| Crystal | Symmetry | System | Theory | Remark | Result | observed |
|---|---|---|---|---|---|---|
| CrMo3C2N2 | P-6m2, No. 187 | - | MACE-MPA-0 (machine-learned potential) | without LO-TO splitting | highest Γ-point phonon frequency 655 1/cm | - |
| Cd2HfTiO6 | R3, No. 146 | +1.5% uniaxial strain along [0001] | N12 | doubtful | hole effective mass m_h* harmonically averaged over directions 1.802 m_e | - |
| Mn2Co4SiGe | P4/mmm, No. 123 | +2% biaxial strain in the (001) plane | PBEsol | - | atomic volume 11.2 A^3/atom | - |
| Ni4PdAl3 | P4/mmm, No. 123 | - | r²SCAN | - | near-Fermi-level density of states (DOS, window half-width ≈ 0.2 eV) 0.448 states/eV per atom | - |
| Ti4C2AsSe | P-6m2 | - | GAM | - | near-Fermi-level density of states (DOS, window half-width ≈ 0.2 eV) 0.459 states/eV per atom | - |
| Sr3Pb2O7 | Cmcm, No. 63 | - | r²SCAN | - | calculated energy band gap 1.20 eV | - |
| MoSbF6 | R-3, No. 148 | on the lattice of MoBiF6 | r²SCAN50 | - | calculated energy band gap 7.27 eV | - |
| NbNi3 | R-3m, No. 166 | - | SOGGA11 | - | E_f -0.25 eV atom⁻¹ | NbNi3 (Pmmn): formation enthalpy -130 kJ/mol (give or take 0.049, by calorimetry) |
| AgCdAlTe3 | Cm, No. 8 | +1.6% biaxial strain in the (001) plane, other dimensions held | r²SCAN | - | CBM effective mass 0.12 m_e | - |
| AsH4Br | P4/nmm, No. 129 | - | PET-MAD-S 1.6+D3(BJ) (machine-learned potential) | - | atomic volume 14.3 A^3/atom | - |
| Cs2K2Zn4Sb3P | Cm, No. 8 | +1.6% uniaxial strain along [001] | r²SCAN | - | atomic volume 32.3 A^3/atom | - |
| CsRbPtC2 | P3m1, No. 156 | - | HSE06 | - | calculated energy band gap 1.94 eV | - |